Calculated properties

crystal; symmetry; theory; calculated Eg [eV]; experiment
Nb2Mo3O13Cl2; Pm; HSE06; 2.95; -
Fe2P-type Mn2P; P-62m; r2SCAN; 0.00; band gap 0 eV (a metal, no gap)
SbOCl; P21/c; r2SCAN; 3.34; -
F6 Sn1 Sr2; C2/m; r²SCAN+rVV10; 4.12; -
Cs1 Sc1 Te2; R-3m; HSE06; 1.53; -
rhombohedral PbZrO3; R3c; r2SCAN; 3.53; -
K1 Li1 O1; Cmce; r²SCAN+rVV10; 2.19; -
LiHCO3; C2; r2SCAN; 6.25; -